A15 Mo3Os (Pm-3n): theory against experiment

Density: calculated: PBE 12.77 g/cm³; r²SCAN+rVV10 13.03 g/cm³; PBEsol 13.15 g/cm³; r2SCAN 12.94 g/cm³; OFR2 13.09 g/cm³ | lab: 13.1 g/cm³ (approximate)
Volume: calculated: PET-OMat-S (machine-learned potential) 15.5 Å³/atom; r2SCAN 15.34 Å³/atom; r²SCAN+rVV10 15.23 Å³/atom; PET-OMAD-S (machine-learned potential) 15.09 Å³/atom; PBEsol 15.09 Å³/atom; OFR2 15.16 Å³/atom; PBE 15.49 Å³/atom; optB86b-vdW 15.35 Å³/atom; WC 15.15 Å³/atom | lab: 15.34 Å³/atom (diffraction); 15.33 Å³/atom (diffraction)
Superconducting temperature: calculated: r²SCAN, by Allen and Dynes formula 18 K; anisotropic Eliashberg theory in PBEsol 16.6 K; isotropic Eliashberg theory in PBEsol 15.9 K; r²SCAN, by McMillan's formula 16 K; PBEsol + spin-orbit coupling, by Allen and Dynes formula 17 K; PBEsol + spin-orbit coupling 16 K; PBEsol + spin-orbit coupling, by McMillan's formula 15 K; r2SCAN 17 K | lab: 12.7 K (A15, highest reported, composition may deviate from 3:1)
Lattice constant a: calculated: r2SCAN 4.974 Å; PBE 4.985 Å; PBEsol 4.942 Å | lab: 4.969 Å (diffraction); 4.973 Å (A15); 4.969 Å (A15); 4.968 Å
Band gap: calculated: TPSS 0.00 eV; PBE 0.00 eV; WC 0.00 eV; PBEsol+SOC 0.00 eV; LDA 0.00 eV; PBEsol 0.00 eV; r²SCAN+rVV10 0.00 eV; OFR2 0.00 eV; optB86b-vdW 0.00 eV; r2SCAN 0.00 eV | lab: 0 eV (A15, a metal, no gap)